DFT results

hafnium orthosilicate (HfSiO4) (#119) / GW (G0W0 from PBE) / calculated minimum direct band gap 6.203 eV
O3-nickel(IV) oxide, under biaxial strain of +2.4% in the (0001) plane, other dimensions fixed / DFT-LDA / conduction-band effective mass 0.97 m0
bismuth(III) telluride (Bi2Te3) (#166) / PET-MAD-S 1.6+D3(BJ) (machine-learned potential) / single-crystal elastic constant C44 18.88 GPa / ν_VRH 0.265 [expt.: C44 = 25 GPa (Brillouin scattering near the c axis)]
titanium orthosilicate (TiSiO4) (#109) / SevenNet-0+D3(BJ) (machine-learned potential) / volume per atom 9 Å³/atom
21R-carborundum, +0.75% strain applied along the [0001] axis / GFN1-xTB (tight binding) / conduction-band effective mass 0.58 m0 [expt.: unstrained SiC (phase not stated): electron mass = 0.6 m_e (mean value)]
GeSi15 (Amm2) / DFT (PBEsol) / volume per atom 20 Å³/atom
zinc-blende gallium(III) phosphide / mBJ / harmonic average of the effective mass of holes over crystal directions 0.283 m0 [expt.: hole mass = 0.5 m_e (mean value)]
hafnium zirconate (HfZrO4) (#119) / DFT (r2SCAN) / volume per atom 14 Å³/atom
SnHfSe4 (#164), (0001)-plane biaxial strain: +0.8% / PBE+D3(BJ) (remark: doubtful: the gap is so narrow that the bands may be inverted) / harmonic average of the effective mass of holes over crystal directions 0.471 m0
alpha-Bi2SeO5, +0.5% strain applied along the [001] axis / SevenNet-l3i5+D3(BJ) (machine-learned potential) / E_strain 0.113 meV atom⁻¹ / uniaxial normal stress (compression negative) 0.450 GPa
Mo4SSe7 (#6), (001)-plane biaxial strain: -0.75% / rev-vdW-DF2 / volume per atom 20 Å³/atom
CdK2SiSe4 (#82), +1% strain applied along the [110] axis / DFT (PBE) / E_strain -0.078 meV atom⁻¹ / uniaxial normal stress (compression negative) -0.075 GPa